First-principles data

Within HSEsol+SOC, Ta₃Mo₂Rh [P4/mmm, #123] is found to have a calculated band gap of 0.00 eV.
Within DFT-r2SCAN, ZrMoZn6 [P4/mmm] is found to have a calculated band gap of 0.00 eV.
Within MS-B86bl, Ge₅Si₂C [Cmm2, #35] is found to have a calculated band gap of 0.00 eV.
YTiRuAg [P4mm, #99] was studied in DFT-HSE06, where its calculated band gap equals 0.00 eV.
Within B3LYP+SOC, chalcopyrite CdSiAs₂ [I4̄2d, #122] (shear strain of +4.5% between the [110] and [001] directions) is found to have a calculated band gap of 1.14 eV. As measured, unstrained CdSiAs2 (chalcopyrite, I-42d) has a band gap of 1.55 eV (at Γ).
Cu₂MgIn₂Se₅ [Cm, #8] was studied in optB86b-vdW, where its calculated band gap equals 0.00 eV.
KAgO₂ [C2/c, #15] was studied in DFT-r2SCAN, where its calculated band gap equals 1.57 eV.
Within HSE12, TiIr₂Cu [P4/mmm, #123] is found to have a calculated band gap of 0.00 eV.
Within DFT-PBEsol, ScSn₂TaO₆ [Amm2, #38] is found to have a calculated band gap of 2.22 eV.
Within DD-r2SCANH, NaAlSe₂ [I4/mcm, #140] is found to have a calculated band gap of 4.01 eV.
VTaGe4 [C2/m] was studied in HSE12s, where its calculated band gap equals 0.00 eV.
Within DFT-HSE06, TiNbCoAl₅ [P4/mmm, #123] is found to have a calculated band gap of 0.00 eV.
MgZnY₄Sc₂N₂ [I4/mmm, #139] was studied in vdW-DF-C09, where its calculated band gap equals 0.00 eV.
Within HSE03, ZrV₄W [F4̄3m, #216] (constrained to the TiV₄W lattice) is found to have a calculated band gap of 0.00 eV.
Within DFT-HSE06, SrSc₂S₄ [I422, #97] is found to have a calculated band gap of 2.77 eV.
NiPdCu8In2 [Immm] was studied in DFT-HSE06, where its calculated band gap equals 0.00 eV.
CsTlCu₂Br₃Cl [P1, #1] (+2.4% (001) biaxial strain) was studied in DFT-HSE06, where its calculated band gap equals 3.86 eV.
Within DFT-PBEsol, RbTaF6 [Fm-3m] (+2% uniaxial strain along [001], other dimensions held) is found to have a calculated band gap of 6.63 eV.
In₆TeS₅ [Cm, #8] was studied in GW (G₀W₀@r2SCAN), where its calculated band gap equals 1.70 eV.
Within DFT (LDA), Ga₂Te₃ [Cc, #9] is found to have a calculated band gap of 0.52 eV. In experiments on Ga2Te3 (sphalerite type, F-43m), the band gap is 1.1 eV.
γ-TiCu [P4/nmm, #129] (-1.5% (110) biaxial strain) was studied in optB88-vdW, where its calculated band gap equals 0.00 eV.
Within evGW0@r2SCAN, BaZrF₆ [Fm3̄m, #225] (constrained to the SrZrF₆ lattice) is found to have a calculated band gap of 11.11 eV.
Within HSE12s, matlockite-type BaFCl [P4/nmm] (+3.6% shear strain between [001] and [110]) is found to have a calculated band gap of 6.90 eV.
Within RS-DDH, vacancy-ordered double perovskite Cs2SnBr6 [Fm-3m] is found to have a calculated band gap of 3.49 eV.
HfRu₂Ge [Fm3̄m, #225] was studied in TM (remark: doubtful: the gap is so narrow that the bands may be crossed or inverted), where its calculated band gap equals 0.04 eV.
Within r2SCAN+D3(BJ), Au2HgGeTe4 [I-42m] is found to have a calculated band gap of 0.00 eV.
Within DFT-PBEsol, YTi3 [P63/mmc] is found to have a calculated band gap of 0.00 eV.
corundum-type In₂S₃ (-1% (112̄0) biaxial strain) was studied in TASK, where its calculated band gap equals 1.85 eV. Experiment gives unstrained In2S3 (I41/amd) a band gap of 1.96 eV.
Zn₂PbSeS₃ [Cm, #8] was studied in PBE0, where its calculated band gap equals 2.17 eV.
Within r2SCAN+rVV10, MgAl₂S₄ [R3̄m, #166] is found to have a calculated band gap of 2.44 eV. In experiments on MgAl2S4 (Pnma), the band gap is 4.14 eV (single crystal, 300 K, optical energy gap).
Ca3MgPSbI2 [Pm] (on the lattice of Ca3MgPAsI2) was studied in DFT-HSE06, where its calculated band gap equals 1.14 eV.
Within HISS, In₃AlSbPAs₂ [Cm, #8] is found to have a calculated band gap of 0.86 eV.